[HSE12s] LaHS2 (P21/m): computed direct gap Eg,dir = 3.391 eV
[DD-r2SCANH] thortveitite (Sc2Si2O7) (C2/m), +2.4% biaxial strain in the (001) plane: computed direct gap Eg,dir = 8.099 eV
[r2SCAN-L] AlIn2N3 (I-4m2, tetragonal), +1.5% biaxial strain parallel to (001), zero out-of-plane strain: computed direct gap Eg,dir = 0.528 eV
[HSE06] ordered In0.5Al0.5BP2 (Pmm2, orthorhombic), 5 GPa: computed direct gap Eg,dir = 1.005 eV
[HSE06] HgPb3Te4 (R3m, rhombohedral): computed direct gap Eg,dir = 1.232 eV
[r²SCAN] ordered Ag2SnSTe1.5Se0.5 (P1, triclinic): computed direct gap Eg,dir = 0.255 eV
[HSE06] Cd4HgS4Te (Imm2): computed direct gap Eg,dir = 1.095 eV
[HSE06] K2PbBr4 (C2/m): computed direct gap Eg,dir = 3.854 eV
[HSE06] 2H delafossite copper gallium oxide: computed direct gap Eg,dir = 3.826 eV; vs lab value: CuGaO2 (Pna21): band gap 1.47 eV (powder, diffuse reflectance absorption edge)
[HSE06] In4GaAsP4 (R3m): computed direct gap Eg,dir = 0.864 eV, hole eff. mass (directional harmonic avg.) = 0.182 m₀
[optB88-vdW] BaCaO4Sn (Cmcm, orthorhombic): computed direct gap Eg,dir = 2.865 eV
[HSE06] Mg5O6Zn (P-3m1, trigonal), 20 GPa: computed direct gap Eg,dir = 6.173 eV